Calculated properties

## tetragonal Ti4Ir2Co4NiPtAl4 (I-42m)
N12 results
V/N: 13 Å3/atom

## tetragonal Ta5VSi2 (P-4m2)
PBEsol results
V/N: 16 Å3/atom

## HgZn3S4 (Amm2)
PBEsol results
V/N: 21 Å3/atom

## tetragonal SrCo4Ge6 (I-42m)
r2SCAN results
V/N: 15 Å3/atom

## tetragonal Ag2ZnBr4 (P-42m)
BLYP results
V/N: 32 Å3/atom

## triclinic CsNiAs (P-1)
PBEsol results
V/N: 29 Å3/atom

## orthorhombic Ba3SrRh2H10 (Pmm2)
PET-OMat-S (machine-learned potential) results
V/N: 16 Å3/atom

## rhombohedral CsBrF6 (R-3m)
PBEsol results
V/N: 19 Å3/atom
experiment: CsBrF6 (R-3): volume 17.48 Å³/atom (diffraction)

## Hf2Ta2CN3 (P-3m1)
r2SCAN+D3(BJ) results
V/N: 11 Å3/atom

## BaPb4S5 (Immm)
r2SCAN results
V/N: 28 Å3/atom

## AgCu2AsS4 (Pmn21)
r2SCAN results
V/N: 19 Å3/atom

## rhombohedral HfSc3Zn2Al6 (R3m)
PET-OMAD-S (machine-learned potential) results
V/N: 17 Å3/atom

## monoclinic Tl2HgSnS4 (C2)
HSE06 results
V/N: 28 Å3/atom

## tetragonal AgHg2AlS4 (I-42m)
PBEsol results
V/N: 23 Å3/atom

## Mg4ScTi3Rh4Pt4 (P-42m)
PBEsol results
V/N: 15 Å3/atom

## triclinic LiIn2Se3I (P1)
PET-MAD-S 1.6 (machine-learned potential) results
V/N: 30 Å3/atom